First-principles data

At the PET-OMAD-S (machine-learned potential) level, Ca4Se3O (Pm-3m) shows a Debye temperature derived from elastic moduli of 371.5 K. At the GFN1-xTB (tight binding) level, B2NP (Amm2) shows a Debye temperature derived from elastic moduli of 822.3 K. At the PBEsol level, LaScO3 (P-6m2, No. 187) shows a Debye temperature derived from elastic moduli of 378.8 K. At the PBEsol level, WAs2 (C2/m, No. 12) shows a Debye temperature derived from elastic moduli of 379.8 K. According to PBEsol, ScGaAl2N4 (R3m) has a Debye temperature derived from elastic moduli of 880.4 K. At the PBEsol level, RbNaBr2 (P4/mmm, No. 123) shows a Debye temperature derived from elastic moduli of 163.1 K. According to PBEsol, HfNb3B8 (P6/mmm, No. 191) has a Debye temperature derived from elastic moduli of 828.4 K. According to PBEsol, B2 YAu has a Debye temperature derived from elastic moduli of 207.5 K. At the PBEsol level, α-GeTe (R3m) (-2.4% biaxial strain in the (0001) plane) shows a Debye temperature derived from elastic moduli of 257.4 K. When unstrained GeTe (rhombohedral, R3m) is measured, the Debye temperature is 215.3 K (ceramic, 300 K, from elastic constants, derived from ultrasonic sound velocities). At the PBEsol level, CaMg2Bi2 (P-3m1) shows a Debye temperature derived from elastic moduli of 219.2 K. At the PET-OMAD-S (machine-learned potential) level, KLi3I4 (Pm-3m, No. 221) shows a Debye temperature derived from elastic moduli of 171.2 K. At the r2SCAN level, HfZrCSi (P4/mmm, No. 123) shows a Debye temperature derived from elastic moduli of 459.2 K. According to PET-OMAD-S (machine-learned potential), CaLa (P4/mmm, No. 123) has a Debye temperature derived from elastic moduli of 125.0 K. According to PBEsol, hcp Y has a Debye temperature derived from elastic moduli of 251.1 K. In the lab, it shows a Debye temperature of 268 K (0 K, calorimetric). At the r2SCAN level, VMoC (P3m1, No. 156) shows a Debye temperature derived from elastic moduli of 655.2 K. At the PBEsol level, WSiC2 (P3m1, No. 156) shows a Debye temperature derived from elastic moduli of 531.2 K. According to PBEsol, HfWCN (P3m1, No. 156) has a Debye temperature derived from elastic moduli of 542.7 K. At the PBEsol level, AgAl3 (P-6m2, No. 187) shows a Debye temperature derived from elastic moduli of 359.3 K. At the r2SCAN level, TiNbSi (P3m1, No. 156) shows a Debye temperature derived from elastic moduli of 328.5 K. According to LDA, epsilon-ZrH2 has a Debye temperature derived from elastic moduli of 401.8 K. According to PET-OMAD-S (machine-learned potential), zincblende LiI has a Debye temperature derived from elastic moduli of 82.03 K. When LiI (rocksalt, Fm-3m) is measured, the Debye temperature is 178 K (from elastic constants, low-temperature limit). At the PBEsol level, Sr2PdO3 (Immm, No. 71) shows a Debye temperature derived from elastic moduli of 430.5 K. According to PBEsol, TiO (P6_3/mmc, No. 194) has a Debye temperature derived from elastic moduli of 873.8 K. Experiment gives TiO (phase not stated) a Debye temperature of 410 K. At the PBEsol level, rhombohedral Al4C3 (R-3m) (at 10 GPa) shows a Debye temperature derived from elastic moduli of 933.6 K. According to r2SCAN, TaRuNiAl (P4mm, No. 99) has a Debye temperature derived from elastic moduli of 333.6 K. At the PBEsol level, HfWN2 (P-6m2, No. 187) shows a Debye temperature derived from elastic moduli of 556.1 K. At the LDA level, CdInGaTe4 (I-4) shows a Debye temperature derived from elastic moduli of 184.3 K. According to PBEsol, Tl (P63/mmc) (at 1 GPa) has a Debye temperature derived from elastic moduli of 83.73 K. In the lab, Tl (P63/mmc) at ambient pressure shows a Debye temperature of 79 K (calorimetric, low-temperature limit where available). According to PBEsol, Nb2AsP (P-6m2, No. 187) has a Debye temperature derived from elastic moduli of 512.0 K. According to PBE+D4, MgLi2O2 (P-3m1) has a Debye temperature derived from elastic moduli of 899.4 K. At the PBE level, ScInN2 (P4/mmm, No. 123) shows a Debye temperature derived from elastic moduli of 600.1 K. At the PBEsol level, TiInN2 (P4/mmm, No. 123) (superlattice with 1/1 periodicity) shows a Debye temperature derived from elastic moduli of 574.6 K.